Simulation summary

Formula & Space group & Method & Result & observed \\
\hline
Sr3BiN & Pm-3m & GW (G₀W₀@r2SCAN) & computed smallest direct band-gap energy E_g,dir 1.09 eV; Z_VBM 0.73; quasiparticle weight at the conduction band minimum 0.78; computed band gap with SOC 0.88 eV; computed smallest same-k valence-to-conduction gap with SOC 0.88 eV & band gap 0.89 eV (powder, diffuse reflectance) \\
LiAlTe2 & I-42d, no. 122 & r2SCAN+rVV10 & m_h (∥ ab) 0.82 mₑ; hole mass parallel to the c-axis 0.59 mₑ & - \\